Crystal, Symmetry, System, Theory, Volume [Å³ per atom], experiment
GaMg3Ba2, R-3m, -, HSE06, 31.4, -
trifluorophosphine sulfide (PSF3), Pmn21, external pressure of 0.5 GPa, optPBE-vdW, 17.9, -
zirconium trisulphide (ZrS3), P21/m, [010] axis strained uniaxially by +3%, HSE06+D3(BJ), 20.0, -
zirconium orthogermanate (ZrGeO4), I41/amd, -, PET-MAD-S 1.6 (machine-learned potential), 11.8, ZrGeO4 (I41/a): volume 10.41 Å³/atom (diffraction)
Pd4Mo, R-3m, -1.5% equibiaxial strain in (0001), r²SCAN, 14.7, -
Cu7Zn, Fm-3m, -, PET-OMat-S (machine-learned potential), 12.1, -
Ga4SiO8, C2/m, +3% biaxial strain in the (001) plane, PET-OMAD-S (machine-learned potential), 11.0, -
ordered Mg0.4Cd0.6Se0.4S0.6, Cm, -, r²SCAN, 25.6, -
BaHBrCl, Pm, external pressure of 4 GPa, LDA, 22.5, -
Bi3AuPt, P21/m, -, PBEsol, 25.3, -
Ag2BaSi2, I4/mmm, -1% equibiaxial strain in (110), optB88-vdW, 21.8, -
Ti2Se, P63/mmc, -, CHGNet 0.3.0 (machine-learned potential), 17.5, Ti2Se (Pnnm): volume 16.46 Å³/atom (diffraction)
Al7Ag, Cmmm, -, r²SCAN+D3(BJ)+SOC, 15.9, -
Ga2ZnPd2Sc, P-3m1, -, PBEsol, 15.6, -
MgRuO4, Pnc2, -0.8% biaxial strain in the (001) plane, SevenNet-0 (machine-learned potential), 10.9, -
ordered Hg0.25Cd0.75S0.75Te0.25, R3m, -, Stillinger-Weber (force field), 26.8, -